DFT results

## monoclinic ZrO2 in P21/c, N on O's site next to a vacancy of O, charge 0, spin 1/2, on the O site with 4 Zr at a mean 2.21 Å and the O site with 3 Zr at a mean 2.09 Å, about C1 symmetry, nucleus: O with 3 Zr at 2.06 to 2.15 Å, 3.61 Å from the atom with the most spin
r2SCAN on HSE06 geometries results
¹⁷O quadrupolar coupling constant C_Q: 0.79 MHz
net unpaired spin inside the atomic Voronoi polyhedron: 0.040 electrons

## zinc-blende aluminum arsenide, K_Al
DD-RSH-CAM results
remark: not converged with the cell's size; a less sure level
E(+1/0) - E_VBM: 0.53 eV
E_CBM - E(+1/0): 1.71 eV

## N2/Si(100)-(2×1)-Cl (one Cl bonded to each dimer atom), molecular adsorption, coverage 0.85 nm⁻²
r2SCAN+rVV10 results
shortest nonbonded N···Cl distance between adsorbate N and surface Cl: 3.50 Å
largest change in nitrogen-nitrogen bond length on adsorption: 0.001 Å

## clean Ru(0001), reaction HfCp(NMe2)3 → C11H22HfN3* + H* (by C-H scission; HfCp(NMe2)3 = (cyclopentadienyl)tris(dimethylamido)hafnium) at a full inhibitor layer of iodoethane (bound by EtI → C2H4* + I* + ½ H2; 2.5 per nm²), slab cell with a surface area of 1.57 nm²
r2SCAN+rVV10 results
remark: not checked against measurements; a product has no bond to the surface, and might desorb
reaction energy from the separated reactants to the adsorbed products: -0.35 eV

## gas-phase reaction SbH2Ph → SbH + C6H6
transition-state theory on ωB97M(2)//PBE0-D3(BJ) results
remark: not checked against measurements; the products need a change of spin
base-10 logarithm of the high-pressure limiting rate constant (in s⁻¹) at 200 °C: -4.3
base-10 logarithm of the high-pressure limiting rate constant (in s⁻¹) at 300 °C: -1.3
base-10 logarithm of the high-pressure limiting rate constant (in s⁻¹) at 400 °C: 0.8

## atomic O adsorbed on Mo(110) precovered with 2.7 CH2CHCH2 per nm², 1.12 nm² cell
optB88-vdW//rev-vdW-DF2 results
remark: the same calculation in rev-vdW-DF2 missed its lab check on clean surfaces
formation energy relative to H2O(g) and H2(g): -1.95 eV
E_ads − E_ads(clean surface), positive if weaker: -0.03 eV

## gaseous [InHMe2]2
PBE0-D3(BJ) results
dipole moment of the molecule, μ: 0.01 D
E_HOMO: -7.29 eV
theoretical E_gap (HOMO-LUMO): 6.86 eV
E_ZPVE: 409.2 kJ/mol
standard molar entropy at 298 K: 491 J/(mol K)
harmonic frequency of the mode with the highest IR intensity: 1162 cm⁻¹

## hydroxylated (-111)-oriented monoclinic HfO2 surface with 2.3 × 10¹⁴ terminal and 2.3 × 10¹⁴ bridging OH per cm², band of the antisymmetric Hf-O stretch of O bonded to three Hf (mixed with the bend of OH bonded to two Hf; skeletal bend at Hf bonded to seven O; one mode per cell) at the reacting site after the step O-HfCl3* + H2O → O-HfCl2(OH)* + HCl (earlier: HfCl4 binds at O-H and loses Cl as HCl), A_cell = 1.3 nm²
rev-vdW-DF2 results
remark: such values missed their lab check in r2SCAN+rVV10; the product may have lower forms
harmonic vibrational frequency: 690 cm⁻¹

## α-cristobalite SiO2(101) at a coverage of 4.9 NH2 nm⁻², band of the antisymmetric N-H stretch of weakly hydrogen-bonded NH2 bonded to Si (3 modes per cell) at the reacting site before the step N-H* + Hf(NEtMe)4 → N-Hf(NEtMe)3* + HNEtMe, A_cell = 1.6 nm²
PBEsol results
remark: such values missed their lab check in r2SCAN+rVV10; one of several forms of this termination
intensity-weighted band center in the harmonic approximation: 3506 cm⁻¹

## extra Co atom in borosilicate glass with four B to 15 Si, charge state q = 0, arithmetic mean over cells
PBEsol on r2SCAN geometries results
remark: not checked against measurements; the glass is a bond-switching model; an electronic state is unsure
migration energy barrier to a distance of 10 Å, referenced to the lowest site: 1.49 eV

## amorphous InGaZnO4, H atom (no metal; nearest O at 1.99 and 2.55 Å; H at 0.774 Å) at an O vacancy holding two H (charge +1; as H2; the missing O was bonded to 2 In and 1 Ga; nearest metals In at 2.1 Å, Ga at 2.3 Å, In at 3.0 Å, Ga at 3.7 Å and Ga at 3.8 Å)
HSE06 on r2SCAN geometries results
remark: not checked against measurements; a learned potential made the glass; it may ionize in a larger cell; this form is never the stable one in HSE06
isotropic hyperfine coupling a_iso(¹H): 98 MHz
smallest-magnitude principal value of the ¹H hyperfine tensor: 96.0 MHz
¹H A-tensor principal value (middle by absolute value): 96.0 MHz
¹H hyperfine interaction along the principal axis of strongest coupling: 101 MHz

## gallium in Cmcm
RPBE results
remark: the lattice has imaginary phonons at 295 K in one or more functionals
a-axis lattice constant: 2.846 Å
lattice constant b: 8.2643 Å
unit-cell edge length c: 3.3895 Å
measured: a = 2.9, b = 8.13, c = 3.17 Å (257 K, diffraction, on the paper's own axes)

## acetic acid adsorbed on a free monolayer of WS2, molecular adsorption, coverage 0.72 nm⁻²
rev-vdW-DF2//r2SCAN+rVV10 results
remark: not checked against measurements
E_ad (negative values indicate attraction to the surface): -0.28 eV

## Cu in Fm-3m, Mo on Cu's site at the intrinsic stacking fault on (111)
PBEsol on r2SCAN geometries results
remark: not checked against measurements
segregation energy at the site closest to the fault plane (negative = bound): 0.057 eV
E_seg at the most stable site near the fault, negative for binding: -0.016 eV

## HCl-induced Zr–N bond rupture in the oxidized zirconium nitride surface model Zr(OH)3-NH2 under aqueous conditions, pathway with the new ligand coordinating to the metal first, 3 additional explicit waters, preformed etchant complex at 1 mol/L
B3LYP-D4/C-PCM results
remark: this method missed its lab check; the metal has fewer neighbors than in many solids, so may react far more easily than its film; the metal may hold too few waters; ωB97M-V's barriers on metals are below measured ones
free energy rise between the two structures that determine the ωB97M-V barrier (25 °C): 58.1 kJ/mol

## amorphous In-Ga-Zn oxide (In:Ga:Zn = 4:2:3), O atom (bonded to 2 In, 1 Ga and 1 Zn at 1.93 to 2.26 Å), defect-free, quenched sample 2
HSE06 on r2SCAN geometries results
remark: such values missed their lab check; a learned potential made the glass
oxygen-17 quadrupolar coupling C_Q: 2.79 MHz

## copper dialuminide in I4/mcm, C–C interstitial–interstitial complex, θ phase, 96-atom host supercell, pair separation 3.21 Å, 2 common host neighbors, each C coordinated by 5 Al
r²SCAN results
excess relaxation volume of the pair over the two separated defects combined: -0.8 Å3
maximum host-atom displacement: 0.54 Å
Bader charge on C: -2.87 e
d_min(C-Al): 1.96 Å

## a-In-Ga-Zn-O (In:Ga:Zn = 1:4:1) containing an O_i defect, at a site where it rests at charge 0 as a peroxide ion, with O bonded to Ga at 1.89 Å, In at 2.11 Å, and O bonded to Ga at 1.94 Å, Zn at 2.10 Å
DD-PBE0 results
remark: a learned potential made the glass; not checked against measurements, and a related check on crystals missed; one site in one model
E_CBM - E(0/-2): 1.79 eV
E(0/-2) - E_VBM: 2.34 eV

## BPSG oxide with atomic ratios B/Si = 3/14 and P/Si = 2/14 (simulation cell Si28B6P4O75), reaction P-O + H2O → P-OH + H-O of one molecule with one P-O bond, one typical 1.57 Å bond, attacked P coordination: 4 O, leaving O coordination: 1 P + 1 Si, angle at leaving O: 127°, molecule adjacent, before reaction
r2SCAN+rVV10 results
remark: the glass is a bond-switching model; other bonds change too
internuclear distance r between the attacked phosphorus and the leaving oxygen: 1.56 Å
distance between the attacked P and the O of the molecule: 3.17 Å
O(molecule)–H(transferred) distance: 1.03 Å
interatomic distance between the departing O and the migrating H: 3.76 Å

## gaseous AlH(OH2)⁻, doublet, in loosely held pieces, anion of: aquahydridoaluminium
ωB97X-D3(BJ) results
stockholder (Hirshfeld) charge on Al: -0.58 e
Hirshfeld spin population ρ_spin(Al): 0.87

## amorphous In-Ga-Zn-O (In:Ga:Zn = 3:1:2), O atom (bonded to 4 In; 3.14 Å from the defect) at an O vacancy holding two H (charge +2; as one H on metal and a hydroxyl; the missing O was bonded to 2 In, 1 Ga and 1 Zn; nearest metals In at 2.0 Å, In at 2.2 Å, Ga at 2.2 Å, Zn at 2.9 Å and Ga at 3.4 Å)
r²SCAN results
remark: such values missed their lab check; a learned potential made the glass
oxygen-17 quadrupolar coupling C_Q: -1.67 MHz
asymmetry η_Q of the quadrupole coupling tensor: 0.80

## otherwise hydrogen-terminated GaN(0001) surface with one substitutional indium atom on the nearest same-sublattice top-layer site not bonded to the reaction site, reaction NH2* + H* → NH3(g) (recombinative desorption) at two neighbouring top atoms (Ga-NH2 and Ga-H), 0.75 ML H coverage, 1.05 nm² surface cell
r2SCAN+rVV10 results
remark: this method missed its lab check on barriers
activation energy: 1.34 eV
reverse activation energy from the adsorbed products: 0.43 eV
effective energy barrier including the desorption step (largest climb from any state to any later state): 2.56 eV

## dissociative ionization of gaseous Cu(O2CH) by electron impact yielding Cu⁺ + O2CH + 2 e⁻
r2SCAN-D4//ωB97X-D3(BJ) results
remark: not checked against measurements
thermochemical onset at 0 K: 11.59 eV

## Zn at the Σ5 [001] symmetric tilt grain boundary with (210) boundary plane in fcc Rh, occupying Rh lattice sites, 6.19 solutes per nm²
r²SCAN results
closest Zn-Rh approach: 2.37 Å
q_Bader(Zn solute): 0.43 e
Δδ_n (normal expansion, relative to clean GB): -0.11 Å

## one added water molecule (whole or as two hydroxyls) in amorphous In-Ga oxide (In:Ga = 3:1), at a site beside a void where it rests at charge 0 as two hydroxyls, with O bonded to Ga at 1.95 Å, In at 2.14 Å, In at 2.30 Å, and O bonded to Ga at 1.88 Å, In at 2.24 Å, Fermi level at the conduction band minimum, against water vapour
HISS results
remark: a learned potential made the glass; not checked against measurements, and a related check on crystals missed; without dispersion; one site in one model; includes a lasting rearrangement of the glass
formation energy in charge state 0: -1.50 eV

## Mg-substituted polar orthorhombic Hf0.5Zr0.5O2 with Mg on 3.12% of cation sites and 1.56% of the O sites vacant to compensate it, (001) film, equibiaxial strain 0%, one SQS realization, cell contents Zr16Hf15MgO63
LDA results
remark: not checked against measurements
theoretical energy gap (counting any defect levels): 3.65 eV

## aqueous cleavage of the Sn-O bond of Sn(CH3)(OH)2-OSn(OH)2CH3 (a cluster model of a tin-oxo resist) by F⁻, 1 M etchant, 3 more waters treated explicitly, bond from the metal to the incoming group forms first
ωB97M-V/SMD//B3LYP-D4 results
remark: this method missed its lab check; includes the metal's uptake of water; the metal may hold too few waters; forms with a further bridge, which can be much lower, were left out
ΔG_RC relative to isolated reactants (T = 25 °C): 18.4 kJ/mol
free energy at 25 °C of the intermediate with the bond unbroken and a new non-aqua ligand on the metal centre, relative to the isolated reactants: -32.0 kJ/mol
free energy of the second transition state (Sn–O bond breaking) relative to the isolated reactants at 25 °C: 4.5 kJ/mol
Gibbs free energy change from the separated reactants to the product complex at 25 °C: -0.4 kJ/mol

## amorphous In-Ga-Zn-O (In:Ga:Zn = 2:1:1), In atom (neighbours O at 2.11, 2.17, 2.19, 2.19, 2.22 and 2.23 Å; nearest metal Ga at 3.02 Å; 3.42 Å from the defect) at interstitial H (charge 0; as H on metal; nearest metals Ga at 1.9 Å, Zn at 2.6 Å, Ga at 2.7 Å, Ga at 2.8 Å and In at 2.9 Å)
LAK on r2SCAN geometries results
remark: a learned potential made the glass; the isotropic part lacks core polarization; this form is never the stable one in HSE06
¹¹⁵In isotropic hyperfine coupling constant: -48.2 MHz
¹¹⁵In hyperfine coupling tensor principal component (smallest in magnitude): -46.7 MHz
principal value of A(¹¹⁵In) with the second-largest magnitude: -47.6 MHz
strongest principal hyperfine coupling to the indium-115 nucleus: -50.1 MHz

## S in place of one Si atom 0.6 Å below the Ni-terminated δ-Ni2Si(100) surface, axes b < a < c, S relaxes off the site
r2SCAN+rVV10 on rescaled rev-vdW-DF2 geometries results
remark: the same calculation in rev-vdW-DF2 missed its lab check on pure metals; the clean slab may be magnetic
E_sub (S from H2S(g) − H2(g), Si to Si(s)): -0.72 eV

## RuAl in Pm-3m, He migration by the interstitial mechanism, under 1 bar of He, as if the solution stayed dilute and no compound formed
r2SCAN + harmonic transition-state theory results
remark: not checked against measurements; the barrier differs much at the rougher settings that chose the path
log10 permeability in atoms/(m·s) at 100 °C: -52.3
log10 permeability in atoms/(m·s) at 400 °C: -21.6
log10 permeability in atoms/(m·s) at 800 °C: -7.4

## RhSi in Pnma, antisite disorder, long-range order parameter 0.90, where 1 is ordered and 0 random
r2SCAN on PBEsol geometries results
remark: a cell changed shape, which a film might not allow
approximate Si share of the projected DOS at the Fermi level: 11 %
approximate Rh share of the projected DOS at the Fermi level: 89 %

## isolated neutral Mg–Y diatomic system, lowest state found, referenced to the free atoms
scalar-relativistic LDA results
remark: not checked against measurements
E_int at R = 1.8 Å: 6.023 eV
E_int at R = 2 Å: 3.085 eV
E_int at R = 2.2 Å: 1.400 eV
E_int at R = 2.4 Å: 0.455 eV
E_int at R = 2.6 Å: -0.018 eV
E_int at R = 2.8 Å: -0.262 eV